Crystal & Space group & Case & Functional & Remark & Result & measured \\
\hline
MgZnSi2O6 & R3 & - & DFT-PBEsol & doubtful & m$_{h}$* (harmonic average over directions) 2.194 mₑ & - \\
InGaSSe & Cm & - & PBE+D3(BJ) & - & m$_{h}$* (harmonic average over directions) 0.326 mₑ & - \\
Ga$_{3}$AlN$_{4}$ & R$\bar{3}$m & +0.75% (0001) biaxial strain & rVV10 & doubtful & m$_{h}$* (harmonic average over directions) 0.731 mₑ & - \\
CdZnSc$_{4}$O$_{8}$ & F$\bar{4}$3m & at 20 GPa & WC & - & m$_{h}$* (harmonic average over directions) 0.919 mₑ & - \\
galaxite (MnAl$_{2}$O$_{4}$) & - & - & DFT-PBEsol & doubtful & m$_{h}$* (harmonic average over directions) 4.106 mₑ & - \\
CaHI & - & sheet, on the lattice of CaHBr & PBE+SOC & doubtful & m$_{h}$* (harmonic average over directions) 0.511 mₑ & - \\
LaCuOTe & P4/nmm & +4.5% shear strain between [110] and [001] & DFT-PBE & - & m$_{h}$* (harmonic average over directions) 0.456 mₑ; E$_{strained}$ − E$_{unstrained}$ 1.209 meV atom⁻¹; tangential stress 0.722 GPa & - \\
AlGaP$_{2}$ & P3m1 & +2% biaxial strain parallel to (0001), zero out-of-plane strain & DFT-PBE & - & m$_{h}$* (harmonic average over directions) 0.368 mₑ; E$_{strained}$ − E$_{unstrained}$ 9.064 meV atom⁻¹; average in-plane stress (σ$_{xx}$ + σ$_{yy}$)/2 (tensile > 0) 3.634 GPa & - \\
Ga$_{3}$AlAs$_{4}$ & R3m & +4.5% uniaxial deformation along [1$\bar{1}$00] & DFT-PBEsol & doubtful: the gap is so narrow that the bands may be inverted & m$_{h}$* (harmonic average over directions) 0.059 mₑ & - \\
Ba$_{3}$Pb$_{2}$O$_{7}$ & I4/mmm & - & LAK & doubtful & m$_{h}$* (harmonic average over directions) 2.485 mₑ & - \\
Rb4Br3Cl & Pm-3m & - & DFT-PBE & - & m$_{h}$* (harmonic average over directions) 1.591 mₑ; shear modulus (VRH average) 6.61 GPa; modulus of elasticity (Hill average) 16.82 GPa; C11 28.03 GPa; C12 4.51 GPa & - \\
Pb2InNbO6 & Amm2 & -2% biaxial strain in the (100) plane & DFT-PBE & doubtful & m$_{h}$* (harmonic average over directions) 1.284 mₑ & - \\
Ba2ZrPbO6 & P4/mmm & +1% biaxial strain in the (110) plane, other dimensions held & DFT-PBEsol & doubtful & m$_{h}$* (harmonic average over directions) 1.213 mₑ & - \\
WMoO4 & Cm & - & DFT (LDA) & - & m$_{h}$* (harmonic average over directions) 0.421 mₑ & - \\
ScSbO4 & Cmmm & +1.8% shear strain between [001] and [010] & DFT (LDA) & - & m$_{h}$* (harmonic average over directions) 1.681 mₑ & - \\
Tl$_{3}$SbS$_{3}$ & R3m & - & DFT-r2SCAN & - & m$_{h}$* (harmonic average over directions) 0.383 mₑ & hole mass 0.88 m_e (heavy holes, 10 K, from exciton line shapes in wavelength-modulated reflection) \\